DFT results

[LDA] B2 CoFe: magnetic moment = 2.17 μB/atom [measured: saturation moment per atom 2.35 μB (CsCl type (B2), atomically ordered)]
[PBE] Er4FeAl6Si6 in Im-3m: formation energy = -0.45 eV/atom
[PBEsol] HfZrO4 in P-4m2: volume = 10.9 Å³/atom
[PBEsol] spinel Y2CdS4 in Fd-3m, at 1.5 GPa: hole mass (harmonic mean over directions) = 0.480 m_e
[PBE] Pb2ZrTiO6 in P4/mmm: formation energy = -2.33 eV/atom
[PBEsol] Rb2AgInCl6 double perovskite, -1.5% biaxial strain in the (001) plane (remark: doubtful): hole mass (harmonic mean over directions) = 0.567 m_e
[LDA] wurtzite InSb: lattice constant a = 4.543 Å, lattice constant c = 7.479 Å, density = 5.877 g/cm³, mean distance to the nearest neighbour = 2.788 Å, shortest distance from In to its first shell of neighbours = 2.788 Å, longest distance from In to its first shell of neighbours = 2.796 Å [measured: InSb (F-43m): density 5.775 g/cm³ (298 K); InSb (P63mc): a = 4.571, c = 7.522 Å (nanostructure, X-ray diffraction)]
[CHGNet 0.3.0 (machine-learned potential)] diamond (C), +1% biaxial strain in the (001) plane (remark: without LO-TO splitting): highest zone-center phonon = 1009 cm-1 [measured: unstrained C (diamond, Fd-3m): highest zone-centre phonon 1332 cm⁻¹ (single crystal, T2g, Raman)]